Simulation summary

| Compound | Space group | Case | Theory | Remark | Result | lab value |
|---|---|---|---|---|---|---|
| anatase-type tin dioxide | I4<sub>1</sub>/amd | in the unit cell of ZrO<sub>2</sub> | DFT-HSE06 | - | theoretical minimum direct band gap 3.188 eV | unstrained SnO2 (P42/mnm): band gap 3.6 eV (bulk) |
| monoclinic YSc<sub>4</sub>InN<sub>6</sub> | C2/m | +2.4% (001) biaxial strain | DFT-PBEsol | - | theoretical VBM–CBM gap 0.61 eV | - |
| NaReO4 | I41/a | on the lattice of AgReO4 | RPBE | doubtful | hole effective mass (harmonic mean over directions) 5.128 m_e | - |
| trigonal selenium (Se) | P3<sub>1</sub>21 | - | DFT-PBEsol | - | elastic constant C<sub>33</sub> 103.4 GPa; elastic constant C<sub>44</sub> 38.31 GPa; ν<sub>VRH</sub> 0.224; transverse sound velocity v<sub>t</sub> of the polycrystalline aggregate 1.898 km/s; θ<sub>D</sub> from elastic constants 216.6 K | C33 83.6 GPa (single crystal), C44 14.9 GPa (hexagonal, single crystal, 300 K), Poisson's ratio 0.27 (trigonal, isotropic value calculated from elastic data), Debye temperature 150 K (hexagonal); Se (amorphous): transverse speed of sound 0.96 km/s (290 K) |
| orthorhombic LiAgGeO<sub>3</sub> | Pmm2 | - | DFT-PBE | - | lattice constant a 3.083 Å; lattice parameter b 10.68 Å; lattice constant c 5.110 Å; density 4.647 g cm⁻³; average nearest-neighbour interatomic distance 1.870 Å; d<sub>min</sub>(Ag–first shell) 2.237 Å | - |
| tetragonal BaAl<sub>2</sub>SnO<sub>6</sub> | P4/mmm | at 4 gigapascals | DFT-PBEsol | doubtful | N(E) within ~0.2 eV of E<sub>F</sub> 0.154 states/eV per atom | - |
| trigonal ordered CdSe<sub>0.25</sub>Te<sub>0.75</sub> | P3m1 | under biaxial strain of +2% in the (0001) plane, other dimensions fixed | PBE0@PBE | - | theoretical VBM–CBM gap 1.62 eV | - |
| cubic thallium hexachlorostannate (Tl<sub>2</sub>SnCl<sub>6</sub>) | Fm-3m | at 1 gigapascals | LDA (VWN) | - | CBM effective mass 0.36 m_e | - |
| monoclinic SnGeSeTe | Pm | - | DFT (LDA) | doubtful: it includes the strain energy of another functional's geometry | formation energy from the elements -0.17 eV per atom | - |
| ordered TiSe<sub>0.25</sub>S<sub>1.75</sub> | - | freestanding sheet, uniaxial Δa/a<sub>0</sub> = +1.5% at fixed transverse dimensions, with a the shortest lattice vector | DFT (LDA) | doubtful: the cells may differ in a second way, such as a distortion that only some of them made, so their differences needn't come from the stated change | strain energy 1.717 meV/atom; uniaxial stress (tension positive) 1.230 N/m | - |
| trigonal ZrSnS<sub>3</sub>Se | P3m1 | under biaxial strain of +1.5% in the (0001) plane, other dimensions fixed | r2SCAN+D3(BJ) | - | CBM effective mass 0.62 m_e | - |
| V3ReS6Se2 | P3m1 | on the lattice of Mo3ReS6Se2 | PBE+D3(BJ) | - | net magnetic moment μ 0.17 μ_B/atom | - |
| fluorite-type silica | Fm-3m | - | DFT-PBEsol | - | theoretical minimum direct band gap 1.851 eV | SiO2 (P42/mnm): optical gap 8.75 eV (single crystal, 290 K, optical absorption threshold) |
| SiSn | P63mc | - | DFT-PBE | - | formation energy from the elements 0.17 eV per atom | - |
| hexagonal Cr<sub>4</sub>AlN<sub>3</sub> | P6<sub>3</sub>/mmc | - | TPSS | - | N(E) within ~0.4 eV of E<sub>F</sub> 0.721 states/eV per atom; electron spin polarization in an energy window around E<sub>F</sub> 49.32 %; maximum atom-resolved spin moment 2.276 Bohr magnetons | - |
| orthorhombic Na<sub>2</sub>Bi<sub>2</sub>O<sub>3</sub>Se | Imm2 | - | DFT-PBE | - | formation energy from the elements -1.11 eV per atom | - |
| orthorhombic tantalum pentoxide (Ta<sub>2</sub>O<sub>5</sub>) | Pbam | - | DFT (LDA) | - | hole effective mass (harmonic mean over directions) 5.001 m_e | - |
| α-silicon nitride | - | -0.5% (0001) biaxial strain | HSE06@PBE | - | theoretical VBM–CBM gap 6.23 eV | unstrained Si3N4 (P31c): optical gap 5.6 eV (powder, diffuse reflectance edge) |
| Hg2TiMnO6 | P4/mmm | - | SevenNet-l3i5 (machine-learned potential) | - | wavenumber of the lowest-lying optical phonon at the Brillouin zone centre (negative if imaginary) -189.6 cm-1 | - |
| sphalerite (zinc sulfide) | - | - | DFT-PBE | without LO-TO splitting | maximum zone-center phonon frequency (no LO-TO splitting) 263 cm-1 | highest zone-centre phonon 277 cm⁻¹ (Raman scattering at room temperature) |
| orthorhombic B<sub>3</sub>PAs<sub>2</sub> | Imm2 | - | PET-MAD-S 1.6 (machine-learned potential) | - | wavenumber of the lowest-lying optical phonon at the Brillouin zone centre (negative if imaginary) 183.8 cm-1 | - |
| rhombohedral Pb<sub>2</sub>Si<sub>3</sub>CGe<sub>4</sub> | R3m | - | AM05 | - | N(E) within ~0.2 eV of E<sub>F</sub> 0.227 states/eV per atom | - |
| hexagonal GdCuSn | P6<sub>3</sub>mc | - | DFT-PBE | - | maximum atom-resolved spin moment 6.805 Bohr magnetons | ordered moment 6 μB (polycrystal, for Gd, 4 K, neutron powder diffraction) |
| hexagonal NbWCo<sub>6</sub> | P-6m2 | - | DFT-PBEsol | - | N(E) within ~0.2 eV of E<sub>F</sub> 0.969 states/eV per atom; Voigt–Reuss–Hill shear modulus 144.5 GPa; aggregate Young's modulus Y (VRH) 371.8 GPa; elastic constant C<sub>11</sub> 490.6 GPa; elastic constant C<sub>12</sub> 202.4 GPa; elastic constant C<sub>13</sub> 169.2 GPa | - |